Computed values

compound; symmetry; system; method; remark; result; measured
Mo1 S4 W1; -; sheet, +1.5% in-plane biaxial strain; HSE; -; computed smallest direct gap 2.186 eV; -
Bi1 Cu2 In1 O4; P2/m; -; GGA-PBE; -; elastic Debye temperature 271.3 K; -
SrBi2O6; P-31m; -3% uniaxial strain along [0001]; MACE-MPA-0 (machine-learned potential); -; volume 16.5 Å³ per atom; unstrained SrBi2O6 (P-31m): volume = 15.77 Å³/atom (diffraction)
TaNbP2; P-6m2; -; LDA+SOC; doubtful: it includes the strain energy of another functional's geometry; energy of formation -0.65 eV per atom; -
PbGeI6; P312; -; revPBE; doubtful: it includes the strain energy of another functional's geometry; energy of formation -0.51 eV per atom; -
δ′-dititanium nitride; -; -1.6% (001) biaxial strain; LDA; -; density of states within about 0.2 eV of the Fermi level 0.392 states/eV per atom; -
PtPd2NiGe4; Pm; -1.5% uniaxial strain along [100]; GGA-PBE; -; volume 15.9 Å³ per atom; -
VMoO5; P4/n; -; LDA; -; net moment 0.00 μB per atom; -
CuZr; Cm; +2% biaxial strain in the (100) plane; GGA-PBE; -; volume 17.8 Å³ per atom; -
Ag2 Au1 Bi1; F-43m; -; r²SCAN; -; volume 20.7 Å³ per atom; -
ThGa2; I41/amd; +1.6% biaxial strain in the (001) plane; GGA-PBEsol; -; lowest optical phonon at the zone centre (negative if imaginary) 52.83 cm⁻¹; -
Al1 Ga3 N4; Pm; -; HSE06@PBE; -; computed band gap 3.49 eV; Al0.25Ga0.75N (alloy): optical gap = 4.2 eV (film, nanostructure, 10 K, approximate absorption edge, waveguide layer in GaN quantum dot heterostructure, photoluminescence excitation)
In8Te2Se3S3; P3m1; -; revPBE+D3(BJ); -; volume 29.0 Å³ per atom; -
Bi2 In1 Sb3 Te9; -; sheet; HSE06@PBE; doubtful; ionization potential 5.15 eV; -
Cr1 Fe1 V2; P4/mmm; -; SevenNet-0 (machine-learned potential); -; energy of formation -0.21 eV per atom; -
perovskite KZnF3; Pm-3m; -; GW (G0W0 from PBE); -; computed band gap 7.26 eV; -